Relaxed structures from a DFT study of Bi on Al's site in AlSb (F-43m)

They can include metastable forms and reference structures, such as a clean host or a free molecule. Learned potentials proposed many of the starting structures, and made any amorphous part.

A periodic cell (Al63BiSb64, charge +1, atomic moments summing to 0.4 μB), relaxed in r2SCAN+rVV10:
128
Lattice="-12.3163 0 12.3163 0 12.3163 12.3163 -12.3163 12.3163 0" pbc="T T T"
Al -3.133 3.135 0.027
Al -6.164 6.162 0.008
Al -9.192 9.194 0.03
Al -3.128 0.031 3.129
Al -0.028 3.137 3.135
Al -9.231 6.147 3.082
Al -3.086 6.158 3.085
Al -12.281 9.193 3.125
Al -6.152 9.221 3.085
Al -9.183 12.281 3.134
Sb -4.618 4.609 4.617
Sb -7.696 7.686 4.62
Sb -10.773 10.775 4.637
Sb -13.853 13.857 4.633
Al -3.088 9.223 6.149
Al -6.158 0.008 6.159
Al -6.159 6.144 6.157
Al -12.304 6.162 6.153
Al -0.012 6.162 6.164
Al -15.391 9.245 6.164
Al -9.229 9.222 6.166
Al -12.313 12.317 6.175
Al -6.158 12.297 6.159
Al -15.4 15.396 6.168
Al -9.238 15.397 6.17
Sb -7.7 4.609 7.698
Sb -10.777 7.697 7.704
Sb -4.622 7.688 7.694
Sb -13.854 10.779 7.706
Sb -7.7 10.771 7.703
Sb -16.932 13.854 7.704
Sb -10.773 13.858 7.706
Sb -13.856 16.931 7.702
Al -9.188 0.032 9.187
Al -12.287 3.135 9.182
Al -3.086 6.149 9.233
Al -15.396 6.173 9.235
Al -9.23 6.158 9.231
Al -18.469 9.244 9.239
Al -12.311 9.242 9.241
Al -6.165 9.222 9.231
Al -0.034 9.193 9.191
Al -15.39 12.32 9.243
Al -9.239 12.311 9.24
Al -3.134 12.281 9.183
Al -18.468 15.396 9.235
Al -12.318 15.393 9.24
Al -6.169 15.398 9.236
Al -9.242 18.472 9.239
Sb -10.777 4.633 10.779
Sb -13.856 7.707 10.774
Sb -7.703 7.696 10.779
Sb -16.928 10.779 10.777
Sb -10.776 10.78 10.783
Sb -4.636 10.774 10.775
Sb -20.001 13.856 10.782
Sb -13.851 13.857 10.782
Sb -7.703 13.859 10.771
Sb -16.933 16.93 10.779
Sb -10.776 16.93 10.774
Sb -13.857 20.001 10.778
Bi -12.315 0.027 12.318
Al -9.181 3.137 12.291
Al -12.316 6.177 12.317
Al -6.151 6.162 12.308
Al -15.394 9.239 12.317
Al -9.238 9.238 12.316
Al -3.126 9.193 12.287
Al -18.458 12.317 12.32
Al -12.316 12.316 12.316
Al -6.175 12.316 12.313
Al -15.393 15.393 12.316
Al -9.239 15.393 12.314
Al -12.317 18.459 12.316
Sb -13.855 10.78 13.85
Sb -10.778 13.856 13.849
Sb -13.854 4.633 13.854
Sb -16.929 7.696 13.853
Sb -10.775 7.706 13.859
Sb -19.997 10.775 13.858
Sb -7.704 10.778 13.856
Sb -16.929 13.86 13.86
Sb -4.631 13.854 13.851
Sb -13.857 16.93 13.857
Sb -7.699 16.929 13.852
Sb -19.99 16.962 13.869
Sb -16.948 20.002 13.866
Sb -10.776 20 13.854
Sb -22.918 14.033 14.032
Sb -14.014 22.942 14.016
Al -9.236 6.172 15.398
Al -12.321 9.241 15.391
Al -6.163 9.244 15.394
Al -15.394 12.311 15.392
Al -9.242 12.318 15.39
Al -18.463 15.398 15.397
Al -12.314 15.391 15.391
Al -6.165 15.396 15.397
Al -15.39 18.471 15.393
Sb -13.856 7.697 16.928
Sb -16.934 10.772 16.929
Sb -10.779 10.778 16.927
Sb -13.858 13.857 16.926
Sb -7.7 13.852 16.928
Sb -16.934 16.946 16.937
Sb -10.778 16.93 16.93
Sb -20.012 20.024 16.939
Sb -13.861 20.004 16.949
Sb -19.991 13.869 16.959
Sb -23.082 16.962 16.96
Sb -16.95 23.09 16.951
Al -9.242 9.244 18.469
Al -12.319 12.316 18.458
Al -15.394 15.396 18.462
Al -9.232 15.395 18.463
Al -18.474 18.482 18.474
Sb -13.86 10.775 19.996
Sb -16.957 13.869 19.991
Sb -10.78 13.856 19.999
Sb -20.014 16.946 20.013
Sb -13.867 16.96 19.99
Sb -23.088 20.004 19.999
Sb -16.937 20.025 20.011
Sb -19.999 23.09 19.998
Sb -14.028 14.029 22.92
Sb -22.937 22.942 22.932
Sb -16.957 16.961 23.08
Sb -20 20.003 23.083

A periodic cell (Al63BiSb64, charge -2), relaxed in r2SCAN+rVV10:
128
Lattice="-12.3163 0 12.3163 0 12.3163 12.3163 -12.3163 12.3163 0" pbc="T T T"
Al -9.436 9.425 0.147
Bi -11.55 11.496 0.139
Sb -4.617 4.629 4.614
Sb -7.692 7.707 4.61
Sb -10.774 10.771 4.585
Sb -13.859 13.856 4.602
Al -3.076 3.084 6.148
Al -9.241 9.25 6.147
Al -12.312 12.304 6.132
Al -9.246 3.09 6.163
Al -12.32 6.124 6.204
Al -6.15 6.175 6.158
Al -6.118 12.309 6.198
Al -9.235 15.403 6.167
Sb -7.693 4.633 7.694
Sb -10.77 7.704 7.698
Sb -4.605 7.708 7.705
Sb -13.866 10.778 7.682
Sb -7.696 10.772 7.708
Sb -16.93 13.856 7.676
Sb -10.79 13.853 7.691
Sb -13.852 16.933 7.684
Al -6.15 3.082 9.223
Al -9.242 6.16 9.246
Al -12.333 9.234 9.231
Al -15.408 12.312 9.23
Al -9.242 12.323 9.238
Al -12.319 15.401 9.24
Al -15.366 18.492 9.24
Al -6.141 9.251 9.252
Sb -10.799 4.612 10.755
Sb -13.874 7.693 10.769
Sb -7.689 7.7 10.783
Sb -16.956 10.768 10.759
Sb -10.79 10.777 10.773
Sb -4.601 10.802 10.775
Sb -20.016 13.862 10.751
Sb -13.869 13.857 10.777
Sb -7.705 13.862 10.783
Sb -16.918 16.937 10.756
Sb -10.779 16.946 10.774
Sb -13.839 20.042 10.781
Al -9.236 3.094 12.291
Al -12.327 6.148 12.31
Al -15.416 9.235 12.31
Al -9.244 9.237 12.318
Al -3.113 9.223 12.323
Al -18.482 12.312 12.305
Al -12.327 12.319 12.323
Al -6.152 12.321 12.323
Al -15.404 15.401 12.326
Al -9.245 15.407 12.324
Al -18.47 18.454 12.312
Al -12.313 18.478 12.325
Sb -13.893 4.605 13.818
Sb -16.932 7.671 13.848
Sb -4.609 13.895 13.823
Sb -20.007 16.923 13.841
Sb -10.791 7.697 13.852
Sb -19.974 10.795 13.894
Sb -13.87 10.772 13.857
Sb -7.707 10.783 13.858
Sb -22.986 13.916 13.918
Sb -16.952 13.858 13.851
Sb -10.786 13.86 13.866
Sb -13.866 16.945 13.859
Sb -7.685 16.932 13.859
Sb -16.947 19.983 13.854
Sb -10.801 19.973 13.912
Sb -13.972 22.966 13.977
Al -12.344 3.056 15.331
Al -9.238 6.145 15.376
Al -15.383 6.157 15.385
Al -18.443 9.233 15.385
Al -12.32 9.24 15.407
Al -6.167 9.222 15.383
Al -21.501 12.346 15.426
Al -15.406 12.323 15.397
Al -9.243 12.319 15.412
Al -3.093 12.345 15.365
Al -18.486 15.388 15.411
Al -12.324 15.409 15.406
Al -6.153 15.396 15.388
Al -15.403 18.471 15.421
Al -9.231 18.455 15.4
Al -12.363 21.493 15.448
Sb -13.851 7.686 16.942
Sb -16.925 10.766 16.942
Sb -13.866 13.863 16.939
Sb -7.694 13.868 16.936
Sb -23.09 16.869 16.866
Sb -16.953 16.932 16.948
Sb -10.772 16.942 16.946
Sb -20.034 20.012 16.93
Sb -16.905 23.082 16.88
Sb -10.78 10.776 16.954
Sb -19.975 13.851 17
Sb -13.872 19.965 17.01
Al -6.095 12.31 18.397
Al -24.613 18.393 18.398
Al -15.379 9.252 18.484
Al -12.319 12.326 18.489
Al -15.409 15.397 18.492
Al -18.497 18.477 18.485
Al -21.558 21.55 18.503
Al -15.43 21.542 18.487
Sb -23.121 19.918 19.936
Sb -19.934 23.131 19.928
Sb -13.905 10.832 20.024
Sb -10.835 13.935 20.011
Sb -13.872 16.924 20.043
Sb -20.049 16.963 20.04
Sb -16.995 20.04 20.041
Sb -16.919 13.853 20.052
Al -12.367 9.188 21.408
Al -9.184 12.408 21.391
Al -18.487 15.408 21.543
Al -15.434 18.48 21.539
Al -12.437 15.35 21.642
Al -21.54 18.544 21.605
Al -18.576 21.539 21.602
Al -15.33 12.426 21.652
Sb -22.498 22.532 22.333
Sb -16.95 16.935 23.085
Sb -13.722 13.733 23.272
Sb -20.083 20.066 23.252
Al -15.362 15.362 24.513
Al -18.479 18.465 24.605

A periodic cell (Al63BiSb64, charge -1, atomic moments summing to 0.5 μB), relaxed in r2SCAN+rVV10:
128
Lattice="-12.3163 0 12.3163 0 12.3163 12.3163 -12.3163 12.3163 0" pbc="T T T"
Bi -11.844 11.826 0.473
Al -3.169 0.034 3.14
Al -0.032 3.151 3.131
Sb -4.63 4.627 4.61
Sb -7.708 7.715 4.603
Sb -10.79 10.793 4.588
Sb -13.867 13.862 4.624
Al -6.167 6.173 6.146
Al -9.254 9.257 6.139
Al -3.088 3.089 6.155
Al -12.321 12.312 6.155
Al -6.099 12.3 6.216
Al -9.218 15.375 6.166
Al -12.309 18.459 6.161
Sb -7.699 4.624 7.684
Sb -10.77 7.698 7.685
Sb -4.623 7.707 7.69
Sb -13.858 10.766 7.694
Sb -7.703 10.769 7.697
Sb -10.782 13.848 7.701
Sb -16.937 13.857 7.689
Sb -13.866 16.937 7.7
Al -9.173 0.035 9.148
Al -6.155 3.086 9.226
Al -9.239 6.162 9.23
Al -3.081 6.17 9.235
Al -12.316 9.224 9.234
Al -6.164 9.239 9.239
Al -15.399 12.312 9.228
Al -9.237 12.311 9.241
Al -12.322 15.395 9.234
Al -6.134 15.374 9.245
Al -9.219 18.462 9.245
Sb -10.783 4.616 10.754
Sb -13.852 7.681 10.776
Sb -7.689 7.684 10.779
Sb -16.936 10.77 10.769
Sb -10.774 10.762 10.777
Sb -4.62 10.787 10.758
Sb -13.855 13.844 10.773
Sb -7.695 13.846 10.783
Sb -20.004 13.863 10.766
Sb -16.928 16.934 10.767
Sb -10.784 16.936 10.776
Sb -13.857 20.025 10.773
Al -9.183 3.151 12.284
Al -12.309 6.142 12.32
Al -15.395 9.227 12.309
Al -9.232 9.221 12.318
Al -3.161 9.184 12.291
Al -18.473 12.313 12.312
Al -12.315 12.303 12.315
Al -6.152 12.304 12.324
Al -15.393 15.392 12.31
Al -9.241 15.392 12.312
Al -6.106 18.41 12.318
Al -18.468 18.457 12.322
Al -12.314 18.486 12.315
Sb -13.877 4.617 13.845
Sb -20.041 10.793 13.84
Sb -4.628 13.876 13.846
Sb -13.851 16.934 13.847
Sb -10.792 20.055 13.839
Sb -16.944 7.698 13.852
Sb -10.77 7.681 13.861
Sb -13.854 10.761 13.856
Sb -7.693 10.76 13.859
Sb -16.927 13.848 13.852
Sb -10.773 13.844 13.854
Sb -19.974 16.94 13.866
Sb -7.713 16.939 13.857
Sb -16.951 19.966 13.863
Sb -22.873 14.158 14.076
Sb -14.183 22.866 14.095
Al -15.4 6.164 15.388
Al -12.312 9.222 15.399
Al -18.488 9.256 15.373
Al -15.387 12.311 15.396
Al -9.234 12.302 15.395
Al -21.513 12.359 15.433
Al -18.464 15.375 15.414
Al -12.313 15.392 15.389
Al -6.173 15.399 15.389
Al -21.547 18.454 15.401
Al -15.384 18.46 15.411
Al -9.256 18.501 15.374
Al -18.466 21.537 15.399
Al -12.361 21.521 15.435
Sb -13.852 7.685 16.941
Sb -16.934 10.769 16.927
Sb -10.771 10.762 16.937
Sb -13.844 13.849 16.935
Sb -7.696 13.846 16.933
Sb -16.919 16.913 16.947
Sb -10.771 16.94 16.918
Sb -20.007 19.996 16.94
Sb -19.945 13.83 17.002
Sb -23.082 16.94 16.972
Sb -13.834 19.941 16.994
Sb -16.958 23.076 16.973
Al -15.391 9.241 18.467
Al -12.305 12.307 18.478
Al -15.383 15.376 18.496
Al -9.239 15.4 18.459
Al -12.309 18.411 18.527
Al -18.467 18.454 18.48
Al -21.548 21.539 18.48
Al -15.387 21.525 18.474
Al -18.473 24.622 18.475
Sb -13.872 10.789 20.009
Sb -10.783 13.876 20.004
Sb -20.001 16.913 20.027
Sb -23.084 19.968 19.994
Sb -16.924 19.99 20.021
Sb -19.974 23.076 19.991
Sb -16.879 13.829 20.066
Sb -13.835 16.873 20.062
Al -12.339 9.185 21.468
Al -15.309 12.354 21.638
Al -12.353 15.308 21.634
Al -15.386 18.44 21.558
Al -18.47 21.525 21.559
Sb -22.852 22.866 22.763
Sb -16.883 16.873 23.109
Sb -19.953 19.944 23.111
Sb -13.696 13.697 23.251
Al -15.314 15.308 24.592
Al -21.513 21.521 24.586

A periodic cell (Al26BiSb27), relaxed in r2SCAN+rVV10 with forces of up to 0.12 eV/Å left:
54
Lattice="9.2372 0 -9.2372 0 9.2372 -9.2372 9.2372 9.2372 0" pbc="T T T"
Sb 13.83 13.852 -16.964
Sb 10.91 10.991 -16.822
Sb 16.694 16.789 -16.792
Al 15.385 12.333 -15.412
Al 12.403 9.333 -15.319
Al 18.408 15.326 -15.336
Sb 10.743 7.743 -13.903
Sb 7.649 10.794 -13.884
Sb 10.764 13.846 -13.904
Sb 13.82 16.933 -13.923
Sb 13.952 10.803 -13.777
Sb 16.925 13.784 -13.797
Al 12.29 6.198 -12.364
Al 15.369 15.393 -12.366
Al 9.2 9.259 -12.346
Al 12.312 12.328 -12.345
Al 15.535 9.335 -12.196
Al 18.395 12.203 -12.231
Sb 10.963 16.776 -11.05
Sb 10.733 4.648 -10.854
Sb 7.663 7.708 -10.824
Sb 13.838 7.746 -10.837
Sb 4.599 10.793 -10.833
Sb 10.755 10.793 -10.82
Sb 13.946 13.767 -10.813
Sb 7.67 13.87 -10.823
Sb 17.211 10.554 -10.533
Al 9.206 6.162 -9.282
Al 12.292 9.246 -9.274
Al 6.143 9.26 -9.286
Al 15.512 12.192 -9.339
Al 9.207 12.321 -9.286
Al 12.417 15.313 -9.33
Bi 0.898 8.321 -8.387
Sb 7.637 4.643 -7.756
Sb 10.739 7.71 -7.751
Sb 13.812 10.837 -7.772
Sb 10.734 13.898 -7.77
Sb 4.584 7.744 -7.745
Sb 7.671 10.797 -7.736
Al 9.143 3.135 -6.173
Al 6.129 6.2 -6.201
Al 12.271 6.164 -6.221
Al 9.217 9.248 -6.201
Al 15.289 9.317 -6.175
Al 12.275 12.365 -6.22
Sb 4.58 4.66 -4.675
Sb 7.66 7.745 -4.652
Sb 10.725 10.835 -4.684
Al 9.175 6.137 -3.178
Al 12.329 9.315 -3.213
Al 6.113 3.116 -3.132
Al 3.08 3.147 -0.107
Al 6.076 6.138 -0.085

A periodic cell (Al26BiSb27), relaxed in r2SCAN+rVV10:
54
Lattice="9.2372 0 -9.2372 0 9.2372 -9.2372 9.2372 9.2372 0" pbc="T T T"
Al 15.368 15.37 -18.455
Sb 13.838 13.836 -16.938
Sb 10.887 10.93 -16.827
Sb 16.724 16.793 -16.704
Al 15.386 12.307 -15.391
Al 18.464 15.363 -15.36
Sb 10.773 7.69 -13.863
Sb 13.85 10.759 -13.861
Sb 10.765 13.835 -13.868
Sb 13.85 16.907 -13.852
Sb 7.693 10.773 -13.84
Sb 16.932 13.835 -13.844
Al 6.168 6.151 -12.308
Al 9.248 9.233 -12.315
Al 6.179 12.334 -12.302
Al 12.322 12.31 -12.324
Al 9.255 15.377 -12.339
Sb 11.005 16.799 -10.98
Sb 16.802 10.969 -10.907
Sb 10.791 4.638 -10.793
Sb 7.707 7.699 -10.777
Sb 13.87 7.694 -10.769
Sb 4.641 10.779 -10.784
Sb 10.782 10.782 -10.782
Sb 13.868 13.841 -10.778
Sb 7.715 13.887 -10.76
Bi 9.212 18.411 -9.255
Al 6.128 3.111 -9.203
Al 9.242 6.156 -9.241
Al 6.166 9.233 -9.235
Al 12.314 9.232 -9.245
Al 9.238 12.313 -9.239
Al 12.352 15.366 -9.249
Sb 7.686 4.647 -7.688
Sb 4.617 7.694 -7.708
Sb 10.775 7.698 -7.704
Sb 7.693 10.784 -7.698
Sb 13.842 10.773 -7.694
Sb 10.762 13.882 -7.715
Al 12.304 6.146 -6.164
Al 3.087 9.213 -6.154
Al 9.232 9.235 -6.168
Al 12.302 12.329 -6.176
Al 6.097 0.016 -6.095
Al 9.199 3.1 -6.139
Al 6.15 6.172 -6.143
Sb 4.622 4.609 -4.622
Sb 7.712 7.699 -4.608
Sb 10.782 10.773 -4.637
Al 3.138 0.022 -3.133
Al 0.034 3.105 -3.111
Al 3.098 6.165 -3.091
Al 6.148 9.223 -3.091
Al 3.104 3.099 -0.037

A periodic cell (Al26BiSb27, charge +2), relaxed in HSE06 with forces of up to 0.12 eV/Å left:
54
Lattice="9.2372 0 -9.2372 0 9.2372 -9.2372 9.2372 9.2372 0" pbc="T T T"
Sb 13.883 13.892 -16.911
Sb 16.857 16.833 -16.857
Sb 10.971 10.934 -16.733
Sb 16.92 13.888 -13.874
Sb 13.858 16.941 -13.853
Sb 10.78 7.689 -13.821
Sb 7.708 10.762 -13.845
Sb 13.862 10.825 -13.849
Sb 10.799 13.891 -13.828
Al 6.163 6.181 -12.312
Al 9.24 9.235 -12.297
Al 6.144 12.287 -12.324
Al 12.298 12.319 -12.291
Sb 16.755 10.911 -10.962
Sb 10.847 16.832 -10.863
Sb 10.764 4.617 -10.761
Sb 7.699 7.702 -10.773
Sb 13.821 7.685 -10.781
Sb 4.621 10.762 -10.764
Sb 10.776 10.774 -10.772
Sb 7.689 13.815 -10.783
Sb 13.836 13.889 -10.793
Bi 9.249 0.111 -9.226
Al 6.101 3.128 -9.205
Al 3.097 6.128 -9.173
Al 9.237 6.173 -9.237
Al 6.172 9.235 -9.234
Al 12.303 9.233 -9.238
Al 9.237 12.3 -9.236
Sb 7.71 4.617 -7.713
Sb 4.645 7.69 -7.696
Sb 10.776 7.7 -7.7
Sb 7.7 10.774 -7.699
Sb 13.852 10.762 -7.71
Sb 10.782 13.822 -7.693
Al 6.149 6.115 -6.162
Al 12.315 6.183 -6.159
Al 9.236 9.232 -6.175
Al 6.183 12.319 -6.175
Al 12.324 12.288 -6.154
Al 6.135 0.031 -6.133
Al 9.195 3.136 -6.09
Al 0.07 6.128 -6.135
Al 3.146 9.15 -6.088
Sb 7.689 7.685 -4.659
Sb 4.615 4.591 -4.621
Sb 10.766 10.763 -4.629
Al 3.101 0.031 -3.105
Al 0.039 3.127 -3.138
Al 3.08 6.115 -3.082
Al 9.157 6.127 -3.103
Al 6.098 9.141 -3.14
Al 6.138 6.128 -0.071
Al 3.144 3.136 -0.033

A periodic cell (Al26BiSb27, charge +1, net moment 1 μB), relaxed in HSE06:
54
Lattice="9.2372 0 -9.2372 0 9.2372 -9.2372 9.2372 9.2372 0" pbc="T T T"
Sb 13.865 13.868 -16.92
Sb 10.938 10.943 -16.771
Sb 16.793 16.81 -16.785
Sb 13.857 10.789 -13.854
Sb 16.924 13.867 -13.861
Sb 13.857 16.926 -13.854
Sb 10.778 7.691 -13.84
Sb 7.7 10.771 -13.845
Sb 10.788 13.867 -13.847
Al 6.165 6.168 -12.309
Al 9.24 9.235 -12.307
Al 6.157 12.308 -12.315
Al 12.308 12.311 -12.307
Sb 16.776 10.944 -10.936
Sb 10.923 16.81 -10.921
Sb 10.775 4.626 -10.773
Sb 7.701 7.702 -10.772
Sb 13.844 7.691 -10.776
Sb 4.625 10.772 -10.773
Sb 10.775 10.775 -10.772
Sb 7.697 13.848 -10.775
Sb 13.849 13.867 -10.789
Bi 9.238 0.039 -9.235
Al 6.112 3.122 -9.208
Al 3.107 6.127 -9.209
Al 9.238 6.166 -9.236
Al 6.165 9.234 -9.234
Al 12.31 9.234 -9.238
Al 9.237 12.309 -9.237
Sb 7.699 4.626 -7.701
Sb 4.629 7.691 -7.698
Sb 10.775 7.702 -7.699
Sb 7.7 10.775 -7.7
Sb 13.85 10.771 -7.7
Sb 10.776 13.848 -7.699
Al 6.151 6.139 -6.155
Al 12.311 6.168 -6.161
Al 9.234 9.233 -6.165
Al 6.168 12.31 -6.164
Al 12.314 12.306 -6.161
Al 6.119 0.024 -6.116
Al 9.203 3.122 -6.111
Al 0.033 6.127 -6.128
Al 3.117 9.187 -6.118
Sb 4.617 4.602 -4.62
Sb 7.696 7.691 -4.633
Sb 10.774 10.77 -4.626
Al 3.119 0.023 -3.119
Al 0.033 3.121 -3.125
Al 3.085 6.139 -3.083
Al 9.204 6.129 -3.105
Al 6.123 9.187 -3.115
Al 3.127 3.123 -0.03
Al 6.133 6.13 -0.028

A periodic cell (Al26BiSb27, charge -1, net moment 1 μB), relaxed in HSE06:
54
Lattice="9.2372 0 -9.2372 0 9.2372 -9.2372 9.2372 9.2372 0" pbc="T T T"
Sb 13.834 13.84 -16.941
Sb 10.932 11 -16.787
Sb 16.614 16.805 -16.68
Al 12.351 9.282 -15.36
Al 15.384 12.332 -15.365
Al 18.402 15.396 -15.343
Sb 10.743 7.743 -13.872
Sb 7.658 10.817 -13.855
Sb 10.763 13.832 -13.878
Sb 13.83 16.936 -13.881
Sb 13.916 10.758 -13.792
Sb 16.95 13.805 -13.785
Al 12.289 6.215 -12.324
Al 9.212 9.272 -12.319
Al 12.341 12.33 -12.323
Al 15.374 15.382 -12.332
Al 15.52 9.336 -12.189
Al 18.389 12.221 -12.205
Sb 11.055 16.786 -11.115
Sb 10.742 4.647 -10.82
Sb 7.673 7.714 -10.799
Sb 13.853 7.751 -10.793
Sb 4.621 10.822 -10.811
Sb 10.762 10.815 -10.787
Sb 13.927 13.797 -10.756
Sb 7.693 13.928 -10.776
Sb 17.186 10.574 -10.524
Al 9.219 6.174 -9.252
Al 6.154 9.272 -9.258
Al 15.505 12.215 -9.319
Al 12.372 15.39 -9.303
Al 15.32 6.165 -9.239
Al 12.305 9.268 -9.24
Al 9.227 12.358 -9.245
Bi 0.63 8.527 -8.633
Sb 7.654 4.642 -7.731
Sb 4.604 7.74 -7.727
Sb 10.757 7.723 -7.713
Sb 7.684 10.817 -7.707
Sb 13.825 10.86 -7.732
Sb 10.736 13.96 -7.736
Al 9.174 3.128 -6.165
Al 6.154 6.212 -6.183
Al 12.287 6.157 -6.18
Al 9.231 9.269 -6.165
Al 12.268 12.397 -6.205
Al 6.034 0.09 -6.119
Sb 4.591 4.682 -4.645
Sb 7.681 7.751 -4.617
Sb 10.739 10.862 -4.646
Al 3.124 0.098 -3.204
Al 9.231 6.161 -3.152
Al 6.147 3.156 -3.091
Al 3.078 3.14 -0.061

A periodic cell (Al26BiSb27, charge -2, net moment 2 μB), relaxed in HSE06 with forces of up to 0.13 eV/Å left:
54
Lattice="9.2372 0 -9.2372 0 9.2372 -9.2372 9.2372 9.2372 0" pbc="T T T"
Al 12.227 12.26 -18.385
Al 15.354 15.418 -18.347
Sb 10.613 10.609 -17.088
Sb 13.796 13.82 -16.898
Sb 16.813 16.965 -16.787
Al 9.284 12.218 -15.464
Al 12.247 9.323 -15.428
Al 15.361 12.318 -15.334
Al 12.293 15.368 -15.315
Al 18.374 15.425 -15.327
Sb 10.688 13.786 -13.869
Sb 13.929 16.964 -13.91
Sb 10.757 7.731 -13.844
Sb 13.836 10.748 -13.809
Sb 7.697 10.837 -13.819
Sb 16.924 13.824 -13.773
Al 12.298 6.209 -12.27
Al 9.216 9.258 -12.29
Al 12.324 12.353 -12.298
Al 9.26 15.449 -12.252
Al 15.338 15.372 -12.275
Al 9.179 3.027 -12.207
Al 15.455 9.323 -12.22
Sb 11.65 16.402 -11.602
Sb 7.677 7.695 -10.759
Sb 10.773 4.618 -10.746
Sb 13.873 7.729 -10.729
Sb 10.769 10.804 -10.749
Sb 4.649 10.871 -10.729
Sb 13.905 13.783 -10.669
Sb 7.7 13.941 -10.698
Sb 17.118 10.614 -10.597
Bi 9.602 17.324 -9.617
Al 15.493 12.213 -9.267
Al 3.072 6.203 -9.23
Al 9.223 6.151 -9.204
Al 6.148 9.251 -9.218
Al 12.31 9.256 -9.199
Al 9.228 12.343 -9.201
Sb 7.695 4.591 -7.674
Sb 4.602 7.734 -7.662
Sb 10.781 7.693 -7.659
Sb 7.686 10.797 -7.658
Sb 13.837 10.84 -7.682
Sb 10.722 13.956 -7.684
Al 3.051 3.17 -6.174
Al 6.149 0.093 -6.137
Al 6.183 6.183 -6.146
Al 9.247 9.248 -6.123
Sb 4.612 4.676 -4.59
Sb 7.7 7.735 -4.565
Sb 10.758 10.87 -4.626
Al 3.236 0.198 -3.208
Al 6.191 3.165 -3.029

A periodic cell (Al26BiSb27, charge -2), relaxed in HSE06 with forces of up to 0.18 eV/Å left:
54
Lattice="9.2372 0 -9.2372 0 9.2372 -9.2372 9.2372 9.2372 0" pbc="T T T"
Al 15.379 15.402 -18.417
Sb 10.839 10.729 -16.95
Sb 13.828 13.834 -16.927
Sb 16.864 16.85 -16.781
Al 12.374 9.276 -15.337
Al 15.367 12.326 -15.339
Al 18.411 15.338 -15.288
Sb 10.723 13.725 -13.961
Sb 10.782 7.701 -13.853
Sb 7.688 10.772 -13.851
Sb 13.878 16.961 -13.941
Sb 13.871 10.796 -13.753
Sb 16.86 13.85 -13.739
Al 12.33 6.187 -12.289
Al 9.24 9.234 -12.305
Al 6.208 12.366 -12.297
Al 12.329 12.391 -12.258
Al 15.251 15.391 -12.251
Al 15.487 9.366 -12.166
Al 18.339 12.279 -12.198
Sb 11.494 16.4 -11.568
Sb 10.76 4.628 -10.789
Sb 7.67 7.691 -10.787
Sb 4.639 10.807 -10.804
Sb 10.77 10.793 -10.759
Sb 13.877 7.731 -10.744
Sb 7.742 13.923 -10.746
Sb 13.765 13.916 -10.592
Sb 17.107 10.673 -10.524
Al 15.4 12.276 -9.369
Al 9.212 6.149 -9.229
Al 6.154 9.243 -9.238
Al 12.312 9.25 -9.204
Al 9.241 12.328 -9.198
Bi 9.933 17.544 -9.196
Al 2.861 6.374 -9.067
Sb 7.651 4.597 -7.723
Sb 10.749 7.704 -7.686
Sb 7.667 10.799 -7.68
Sb 13.867 10.818 -7.707
Sb 4.66 7.725 -7.649
Sb 10.743 13.854 -7.62
Al 9.191 2.983 -6.266
Al 15.395 9.257 -6.196
Al 3.084 3.085 -6.148
Al 12.279 6.139 -6.142
Al 6.203 6.175 -6.14
Al 9.223 9.255 -6.136
Sb 4.633 4.642 -4.605
Sb 7.67 7.761 -4.567
Sb 10.697 10.887 -4.622
Al 3.129 0.145 -3.255
Al 9.253 6.112 -3.211
Al 3.065 3.077 -0.018

A periodic cell (Al26BiSb27, charge +2), relaxed in DD-RSH-CAM with forces of up to 0.11 eV/Å left:
54
Lattice="9.2372 0 -9.2372 0 9.2372 -9.2372 9.2372 9.2372 0" pbc="T T T"
Sb 13.884 13.893 -16.911
Sb 16.856 16.831 -16.855
Sb 10.975 10.937 -16.73
Sb 16.92 13.889 -13.875
Sb 13.858 16.941 -13.853
Sb 10.78 7.689 -13.82
Sb 7.708 10.762 -13.845
Sb 13.862 10.826 -13.849
Sb 10.799 13.892 -13.828
Al 6.163 6.181 -12.312
Al 9.24 9.235 -12.297
Al 6.144 12.286 -12.325
Al 12.298 12.319 -12.291
Sb 16.751 10.913 -10.966
Sb 10.848 16.83 -10.864
Sb 10.763 4.617 -10.76
Sb 7.699 7.702 -10.773
Sb 13.82 7.685 -10.78
Sb 4.621 10.761 -10.763
Sb 10.775 10.774 -10.772
Sb 7.689 13.814 -10.783
Sb 13.836 13.89 -10.793
Bi 9.249 0.114 -9.226
Al 6.101 3.128 -9.205
Al 3.097 6.129 -9.173
Al 9.237 6.174 -9.237
Al 6.173 9.235 -9.234
Al 12.303 9.233 -9.238
Al 9.237 12.3 -9.236
Sb 7.71 4.617 -7.713
Sb 4.646 7.69 -7.697
Sb 10.776 7.7 -7.7
Sb 7.7 10.774 -7.699
Sb 13.852 10.762 -7.71
Sb 10.782 13.821 -7.693
Al 6.149 6.114 -6.162
Al 12.315 6.183 -6.159
Al 9.236 9.232 -6.175
Al 6.183 12.319 -6.175
Al 12.324 12.287 -6.154
Al 6.135 0.03 -6.133
Al 9.195 3.136 -6.09
Al 0.071 6.128 -6.136
Al 3.146 9.149 -6.087
Sb 7.689 7.685 -4.661
Sb 4.615 4.591 -4.621
Sb 10.766 10.762 -4.629
Al 3.101 0.03 -3.104
Al 0.039 3.128 -3.138
Al 3.079 6.114 -3.082
Al 9.156 6.127 -3.103
Al 6.097 9.14 -3.141
Al 6.139 6.128 -0.072
Al 3.144 3.136 -0.033
